First-principles data

Q: What does MGGAC give for Li$_2$CaMgBr$_4$Cl$_2$ (space group P1, no. 1) ([010] axis strained uniaxially by -1%)?
A: The calculated band gap is 6.2 eV.

Task: estimate the HSE result for Mo$_3$W$_2$Ru (space group P4/mmm, no. 123) (in the unit cell of Ta$_3$W$_2$Ru).
Answer: calculated band gap 0.0 eV

Task: estimate the revTPSS result for LiAgB$_2$Te$_4$ (space group I$\bar{4}$, no. 82).
Answer: calculated band gap 1.3 eV

Task: estimate the DD-r2SCANH result for PbCl4 (space group C2/c).
Answer: calculated band gap 4.3 eV

Q: What does evGW@r2SCAN give for CaSr2Sb2 (space group P-3m1)?
A: The calculated band gap is 1.4 eV.

Q: What does GGA-PBEsol give for BaCaGa$_4$O$_8$ (space group Imm2, no. 44) (pressure: 5 GPa)?
A: The calculated band gap is 3.2 eV.

Q: What does HSEsol give for TiCoGe (space group P$\bar{6}$m2, no. 187)?
A: The calculated band gap is 0.0 eV.

Q: What does HSE give for Ba$_4$Ga$_3$Si$_5$ (space group P3m1, no. 156)?
A: The calculated band gap is 0.0 eV.

Q: What does PBE0 give for BiPO4 (space group Cmcm) (at 2 GPa)?
A: The calculated band gap is 5.9 eV.
As measured, BiPO4 (phase not stated) at ambient pressure has a band gap of 3.7 eV.

Q: What does HSE give for Zr2Cr3Ir (space group R-3m) (on the lattice of Zr2V3Ir)?
A: The calculated band gap is 0.0 eV.

Task: estimate the HSE result for BaPtWO$_6$ (space group P312, no. 149).
Answer: calculated band gap 3.3 eV

Task: estimate the optB88-vdW result for chromium(III) nitride (CrN) (space group P$\bar{6}$2m, no. 189).
Answer: calculated band gap 0.0 eV

Q: What does DD-RSH-CAM give for CuAu-ordered AlGaN$_2$?
A: The calculated band gap is 4.7 eV.

Q: What does BLYP give for PtPbBiO$_6$ (space group P312, no. 149)?
A: The calculated band gap is 0.0 eV.

Task: estimate the HISS result for CdHgS$_2$ (space group R3m, no. 160) (pressure: 3 GPa).
Answer: calculated band gap 1.5 eV

Q: What does SCAN give for ScGa2AlN4 (space group P3m1) (-3% biaxial strain in the (0001) plane)?
A: The calculated band gap is 2.8 eV.

Q: What does DD-r2SCANH give for Mg2CdZn2Se5 (space group R3m) (+0.5% biaxial strain in the (0001) plane)?
A: The calculated band gap is 2.8 eV.

Task: estimate the r²SCAN result for half-Heusler ZrIrSb (biaxially strained by -3.6% in the (001) plane).
Answer: calculated band gap 1.5 eV
Experiment gives unstrained ZrIrSb (F-43m) an optical gap of 1.9 eV (diffuse reflectance).

Task: estimate the DSH result for Bi2O2Se (space group I4/mmm).
Answer: calculated band gap 1.2 eV

Task: estimate the HSE result for TaMoAu (space group Cmmm, no. 65).
Answer: calculated band gap 0.0 eV

Q: What does LDA give for FeIr$_3$ (space group P4/mmm, no. 123) (biaxially strained by +3.6% in the (110) plane, cell otherwise fixed)?
A: The calculated band gap is 0.0 eV.

Q: What does GGA-PBEsol give for L12 NbRu$_3$ (space group Pm$\bar{3}$m, no. 221) ([001] axis strained uniaxially by -1%)?
A: The calculated band gap is 0.0 eV.
As measured, unstrained NbRu3 (phase not stated) has a band gap of 0 eV (a metal, no gap).

Q: What does mBJ give for Ga4BP5 (space group I-4m2)?
A: The calculated band gap is 1.5 eV.

Q: What does LDA give for In$_2$GaAlSb$_4$ (space group I$\bar{4}$, no. 82) (remark: doubtful: the result may owe much to the strain of another method's geometry)?
A: The calculated band gap is 0.0 eV.

Q: What does M06-SX give for Pb2Zn2Se3Te (space group R3m)?
A: The calculated band gap is 1.1 eV.

Task: estimate the DD-r2SCANH result for chalcopyrite silver gallium ditelluride (biaxially strained by -1.5% in the (110) plane).
Answer: calculated band gap 1.3 eV
Experiment gives unstrained AgGaTe2 (I-42d) a band gap of 1.32 eV.

Q: What does AM05 give for TiNb2 (space group I4/mmm)?
A: The calculated band gap is 0.0 eV.

Q: What does DD-r2SCANH give for C$_3$BrN (space group P2$_1$/m, no. 11)?
A: The calculated band gap is 6.4 eV.

Q: What does GW (G₀W₀@r2SCAN) give for hydrogen (H) (space group Pa$\bar{3}$, no. 205) (pressure: 2 GPa)?
A: The calculated band gap is 13.9 eV.
Measurements on H2 (P63/mmc) at ambient pressure find a band gap of 14.5 eV (vacuum-ultraviolet absorption).

Q: What does HSE give for CsKAgF5 (space group Pmmm) (remark: doubtful: it relaxed to a cell whose proportions differ from the given one's by over 8%)?
A: The calculated band gap is 1.7 eV.

Task: estimate the HSE result for AgCd2AlSe4 (space group I-42m).
Answer: calculated band gap 1.8 eV

Q: What does r2SCAN+rVV10 give for spinel MgV$_2$O$_4$ (space group Fd$\bar{3}$m, no. 227) (remark: not the ground state)?
A: The calculated band gap is 0.0 eV.